HISS gives SeSiZr3 (space group Cmcm, #63) (ε_biax = +1.6% in the (001) plane) a DOS near EF (about ±0.2 eV) of 0.272 states/eV per atom, an E(ε) − E(0) of 5.918 meV/atom and a mean in-plane normal stress in the tension-positive convention of 2.743 GPa.
WC gives Ag4CuSi (space group P4/mmm, #123) a DOS near EF (about ±0.2 eV) of 0.376 states/eV per atom.
OFR2 predicts that MgSrZn5 (space group I-4m2, #119) has a DOS near EF (about ±0.2 eV) of 0.281 states/eV per atom.
HSE06 gives AgAlIrZr (space group F-43m, #216) a DOS near EF (about ±0.2 eV) of 0.586 states/eV per atom and a mean Fermi velocity ⟨vF⟩ of 4.408 10⁵ m/s.
HSE06 predicts that RhTiZr2 (space group P4/mmm, #123) has a DOS near EF (about ±0.2 eV) of 0.930 states/eV per atom and a mean Fermi velocity ⟨vF⟩ of 3.194 10⁵ m/s.
r2SCAN gives TaV2Ge6 (space group C222) (on the lattice of TaNb2Ge6) a DOS near EF (about ±0.2 eV) of 0.504 states/eV per atom.
HSE06 gives Ni2RhZn3 (space group P4/mmm, #123) a DOS near EF (about ±0.2 eV) of 0.233 states/eV per atom.
r2SCAN gives WMo (space group Cmmm) a DOS near EF (about ±0.2 eV) of 0.485 states/eV per atom, a mean Fermi velocity ⟨vF⟩ of 8.079 10⁵ m/s, a Voigt–Reuss–Hill shear modulus of 141.7 GPa, a Young's modulus (Voigt–Reuss–Hill average) of 366.6 GPa, a ν (Hill average) of 0.294 and a longitudinal sound speed in the polycrystalline material of 5.753 km s⁻¹.
PBEsol gives CuMnZn6 (space group P4/mmm, #123) (under biaxial strain of +2% in the (001) plane, other dimensions fixed) (remark: doubtful: it relaxed to a cell whose proportions differ from the given one's by over 8%) a DOS near EF (about ±0.2 eV) of 0.393 states/eV per atom, a spin polarization P close to the Fermi level of -31.43 %, a highest spin magnetic moment among all atomic sites of 3.081 Bohr magnetons, an E(ε) − E(0) of 7.414 meV/atom and a mean in-plane normal stress in the tension-positive convention of 4.248 GPa.
SCAN+rVV10 predicts that AgAlCu2 (space group I4/mmm, #139) has a DOS near EF (about ±0.2 eV) of 0.291 states/eV per atom and a mean Fermi velocity ⟨vF⟩ of 10.43 10⁵ m/s.
BEEF-vdW gives Ge3MoSiW (space group Cm, #8) a DOS near EF (about ±0.2 eV) of 0.186 states/eV per atom.
vdW-DF3-opt2 predicts that HfIrRh2 (space group P4/mmm) (remark: doubtful: the average over energy may be far from the value at the Fermi level itself, and can even change the other way) has a DOS near EF (about ±0.2 eV) of 0.844 states/eV per atom.
LDA predicts that GaHfIr2 (space group I4/mmm, #139) (under biaxial strain of -2.4% in the (001) plane, other dimensions fixed) has a DOS near EF (about ±0.2 eV) of 0.246 states/eV per atom, a mean Fermi velocity ⟨vF⟩ of 8.632 10⁵ m/s, an E(ε) − E(0) of 32.84 meV/atom and a mean in-plane normal stress in the tension-positive convention of -14.94 GPa.
LDA gives Al2CuTa (space group P4/mmm, #123) (keeping the TaCuGa2 lattice) a DOS near EF (about ±0.2 eV) of 0.252 states/eV per atom and a mean Fermi velocity ⟨vF⟩ of 6.510 10⁵ m/s.
AM05+SOC gives BaMgNa2 (space group Fm-3m, #225) (keeping the BaCa2Mg lattice) a DOS near EF (about ±0.2 eV) of 0.981 states/eV per atom and a mean Fermi velocity ⟨vF⟩ of 3.626 10⁵ m/s.
TM gives AuCu4Ag (space group F-43m) a DOS near EF (about ±0.2 eV) of 0.331 states/eV per atom.
r2SCAN+D4 predicts that GaIn3PSb3 (space group R3m, #160) has a DOS near EF (about ±0.2 eV) of 0.030 states/eV per atom.
r2SCAN gives InTa3 (space group P4/mmm, #123) a DOS near EF (about ±0.2 eV) of 0.528 states/eV per atom, a mean Fermi velocity ⟨vF⟩ of 4.021 10⁵ m/s, a Drude ħω_p (rms average over x, y and z) of 3.839 eV, an unscreened plasma energy in the basal plane of 4.166 eV, an unscreened plasma frequency along c of 3.083 eV and a (ρλ)_avg over directions of 16.98 10⁻¹⁶ Ω m².
MS2 predicts that Br3Ga2H2I (space group P3m1, #156) has a DOS near EF (about ±0.2 eV) of 0.310 states/eV per atom.
WC gives AsGeHf4N2 (space group P-6m2, #187) (keeping the Hf4AuGeN2 lattice) a DOS near EF (about ±0.2 eV) of 0.364 states/eV per atom.
rev-vdW-DF2 gives BiCoS (space group Pmn21, #31) (ε_biax = +2.25% in the (010) plane) a DOS near EF (about ±0.2 eV) of 0.462 states/eV per atom, an E(ε) − E(0) of 9.319 meV/atom and a mean in-plane normal stress in the tension-positive convention of 3.655 GPa.
AM05 predicts that Nb4TaC2N3 (space group P-6m2) has a DOS near EF (about ±0.2 eV) of 0.428 states/eV per atom.
HISS gives AsCuLa (space group P63/mmc, #194) (keeping the LaAgAs lattice) a DOS near EF (about ±0.2 eV) of 0.758 states/eV per atom.
OFR2 predicts that Au3CuHf2 (space group P4mm, #99) has a DOS near EF (about ±0.2 eV) of 0.491 states/eV per atom.
r2SCAN+SOC predicts that VPd2Pt (space group P4/mmm) has a DOS near EF (about ±0.2 eV) of 0.859 states/eV per atom, a highest spin magnetic moment among all atomic sites of 1.654 Bohr magnetons and a largest single-atom μ_orb (magnitude) of 0.071 Bohr magnetons.
r2SCAN+D3(BJ)-ATM gives CdNScY2 (space group P4/mmm, #123) (keeping the MgY2ScN lattice) a DOS near EF (about ±0.2 eV) of 0.618 states/eV per atom.
HSE06 predicts that FeKLu2S6 (space group R-3, #148) has a DOS near EF (about ±0.2 eV) of 0.183 states/eV per atom, a spin polarization P close to the Fermi level of 95.29 % and a highest spin magnetic moment among all atomic sites of 3.871 Bohr magnetons.
PBEsol predicts that Au2MoTi5 (space group P-4m2, #115) has a DOS near EF (about ±0.2 eV) of 0.767 states/eV per atom, a Voigt–Reuss–Hill shear modulus of 82.71 GPa, a Young's modulus (Voigt–Reuss–Hill average) of 213.7 GPa, an elastic modulus C11 of 310.7 GPa, an elastic modulus C12 of 95.46 GPa and an elastic modulus C13 of 99.21 GPa.
PBEsol gives BaCu4As2 (space group Cmmm) (at 5 GPa) a DOS near EF (about ±0.2 eV) of 0.362 states/eV per atom.
PBEsol+SOC gives CrIrNiPt (space group Pmmm, #47) a DOS near EF (about ±0.2 eV) of 1.334 states/eV per atom, a highest spin magnetic moment among all atomic sites of 2.184 Bohr magnetons and a largest single-atom μ_orb (magnitude) of 0.088 Bohr magnetons.
PBEsol gives AlHfRhRu (space group F-43m, #216) a DOS near EF (about ±0.2 eV) of 0.074 states/eV per atom, a Voigt–Reuss–Hill shear modulus of 112.9 GPa, a Young's modulus (Voigt–Reuss–Hill average) of 288.7 GPa, an elastic modulus C11 of 381.5 GPa, an elastic modulus C12 of 134.7 GPa and an elastic modulus C44 of 106.5 GPa.
In experiments on unstrained Mn2AlB2 (Cmmm), the ordered moment is 0.71 μB (for Mn, at 1.6 K, by neutron diffraction). r2SCAN predicts that Mn2AlB2 MAB phase (space group Cmmm) (+3% biaxial strain in the (001) plane) has a DOS near EF (about ±0.2 eV) of 0.433 states/eV per atom, a spin polarization P close to the Fermi level of 15.22 %, a highest spin magnetic moment among all atomic sites of 0.830 Bohr magnetons, an E(ε) − E(0) of 25.99 meV/atom and a mean in-plane normal stress in the tension-positive convention of 12.33 GPa.